DFT results

## BiReO₇Te in #31
DFT (r2SCAN) results
calculated bandgap energy: 3.80 eV

## calcium tetraboride in #127
DFT-PBE results
calculated bandgap energy: 0.00 eV

## RbLiAu2Te2 in Cmme
hybrid DFT (HSE06) results
calculated bandgap energy: 1.93 eV

## PdCuCsF₆ in #74
DFT (r2SCAN) results
calculated bandgap energy: 0.00 eV

## TaHfTeI₇ in #2
r2SCAN+D4 results
calculated bandgap energy: 0.56 eV

## AlLiCs₂P₂ in #115
r2SCAN+rVV10 results
calculated bandgap energy: 1.16 eV

## AuCsO₂ in #63
hybrid DFT (HSE06) results
calculated bandgap energy: 3.34 eV

## CaMgNi6C2 in Fm-3m
DFT-PBE results
calculated bandgap energy: 0.00 eV

## Au₃BiI₆ in #149
G0W0 with spin-orbit coupling results
calculated bandgap energy: 2.12 eV

## sodium monoxide in #62
hybrid DFT (HSE06) results
calculated bandgap energy: 2.47 eV

## FeCa₄O₅ in #166
r2SCAN+U results
calculated bandgap energy: 2.54 eV

## elpasolite ScNaCs₂F₆
DD-r2SCANH with spin-orbit coupling results
calculated bandgap energy: 12.68 eV

## KICl in I4/mmm
DFT (r2SCAN) results
calculated bandgap energy: 1.88 eV

## Rb₄IBr₃ in #229
hybrid DFT (HSE06) results
calculated bandgap energy: 5.00 eV

## NiTeSe in #156
r2SCAN+rVV10 results
calculated bandgap energy: 0.00 eV

## Hf₃GeO₈ in #215
hybrid DFT (HSE06) results
calculated bandgap energy: 6.11 eV

## Er₄Ba₃O₉ in #146
hybrid DFT (HSE06) results
remark: 4f levels left out
calculated bandgap energy: 5.07 eV

## Cs₂SBr₆ in #225
hybrid DFT (HSE06) results
calculated bandgap energy: 2.24 eV

## KHgF3 in R-3c
hybrid DFT (HSE06) results
calculated bandgap energy: 2.73 eV

## CsCdBr3 in I4/mcm
hybrid DFT (HSE06) results
calculated bandgap energy: 1.92 eV
experiment: CsCdBr3 (P63/mmc): optical gap = 4.1 eV (experimental value quoted from earlier work)

## CaGeP₂ in #122
r2SCAN+rVV10 results
calculated bandgap energy: 1.01 eV

## OsTa₂ in #63
DFT-PBE results
calculated bandgap energy: 0.00 eV

## BaRa₂TeO₆ in #225
hybrid DFT (HSE06) results
calculated bandgap energy: 5.02 eV

## 2H-barium manganese trioxide in #194
hybrid DFT (HSE06) results
calculated bandgap energy: 3.92 eV